Calculated properties

- Pt3Si [C2/m]: DFT-r2SCAN net spin moment 0.00 Bohr magnetons per atom
- LiBaPdSi2 [P4/nmm]: r2SCAN+rVV10 net spin moment 0.00 Bohr magnetons per atom
- CaVF5 [C2/c]: DFT-PBE largest local moment 1.47 μ_B, magnetization 0.00 T, energy of the lowest non-ferromagnetic order relative to the ferromagnetic state -2 meV per magnetic atom
- LuGaN2 [P3m1]: HSEsol net spin moment 0.00 Bohr magnetons per atom
- CdAs2 [Pna2_1]: DFT-HSE06 computed minimum direct band gap 1.65 eV
- Cu2GaSe2I [I-4m2]: r2SCAN+rVV10 mass density 5.76 g cm⁻³, energy relative to competing phases 22 meV/atom, cohesive energy 3.44 eV atom⁻¹
- KLi2PS4 [I-42m]: DD-r2SCANH energy by which the lowest direct gap exceeds the band gap with the DD-r2SCANH functional 0.00 eV
- CuFeSe2 [Fmm2]: DFT-r2SCAN computed band gap 0.56 eV
- CaFe2O4-type LiFeTiO4 [Pnma]: r2SCAN+U net spin moment 0.00 Bohr magnetons per atom [measured: LiFeTiO4 (spinel, Fd-3m): saturation moment per atom 0.011 μB (not the sample quenched from 1000 C)]
- Tl2BaGeTe4 [I-42m]: r2SCAN+rVV10 formation energy -0.70 eV atom⁻¹
- KPbF3 [R3c], compare: mixture: RPBE against the same mixture E_RPBE(compound) − E_RPBE(competing-phase mixture) -28 meV/atom
- K3AlTe3 [P2_1/c]: r2SCAN+rVV10 mass density 3.39 g cm⁻³, energy relative to competing phases -51 meV/atom, cohesive energy 3.12 eV atom⁻¹
- KNa2Zn3Sb3 [R32]: HSEsol computed minimum direct band gap 1.15 eV, mass density 4.20 g cm⁻³, energy relative to competing phases 54 meV/atom
- USc2Hf2Pt5 [Cmcm]: DFT-r2SCAN largest local moment 1.99 μ_B, magnetization 0.00 T, abs(P(EF)) 0.0 %, energy of the lowest non-ferromagnetic order relative to the ferromagnetic state -140 meV per magnetic atom
- Fe8Si3O16 [P1]: r2SCAN+U V/N 10.8 Å³ per atom
- U3ZrSb5 [P63/mcm]: DFT-r2SCAN V/N 26.5 Å³ per atom
- ordered CoAs0.25P0.75 [Pm]: DFT-r2SCAN incompressibility 187 GPa
- Na2CdH4 [Fd-3m], element: H: DFT-r2SCAN binding energy averaged over all H atoms in the crystal 0.33 eV atom⁻¹, ΔV/V0 on H insertion (V0 = volume of the H-free host) 9.3 %, energy of the fully H-extracted structure relative to competing phases 219 meV/atom, energy above the convex hull with all hydrogen removed 219 meV/atom
- PBr4Cl5 [P1]: r2SCAN+D4 V/N 32.6 Å³ per atom
- LiAgBa2O4 [P4/mmm]: DFT-HSE06 computed minimum direct band gap 2.16 eV
- ordered Ba0.5Sr0.5O [P4/nmm]: GW (G0W0 from r2SCAN) computed band gap 3.98 eV
- Be9Al2P8 [P-4]: DFT-r2SCAN net spin moment 0.00 Bohr magnetons per atom
- TiNiSi [F-43m], compare: structure: LDA against the same structure relative energy ΔE_LDA with respect to the trial's reported lower-energy structure 77 meV/atom
- NaFeGe [P4/nmm]: DFT-r2SCAN net spin moment 0.00 Bohr magnetons per atom
- AgCrSe2 [R3m]: DFT-r2SCAN net spin moment 0.00 Bohr magnetons per atom [measured: saturation moment per atom 0.7 μB (hexagonal delafossite-type, polar R3m, single crystal, in a saturating field, pulsed-field magnetization)]
- osarsite (OsAsS) [P2_1/c]: DFT-r2SCAN computed band gap 1.27 eV [measured: band gap 1.3 eV]
- Zr3Ru3SiAs2 [P-62m]: DFT-r2SCAN net spin moment 0.00 Bohr magnetons per atom
- Ra2PbWO6 [C2/m]: DFT-r2SCAN V/N 16.7 Å³ per atom
- LuIr3 [Pm-3m]: DFT-r2SCAN incompressibility 246 GPa
- Sr2TiMoO6 [I4/m]: r2SCANh net spin moment 0.00 Bohr magnetons per atom
- C3PO2 [P1]: DFT-r2SCAN mass density 2.26 g cm⁻³, energy relative to competing phases 68 meV/atom, cohesive energy 6.24 eV atom⁻¹
- CaCN2 [R-3m]: DFT-r2SCAN mass density 2.30 g cm⁻³, energy relative to competing phases -453 meV/atom, cohesive energy 5.84 eV atom⁻¹ [measured: density 2.29 g/cm³ (given as specific gravity)]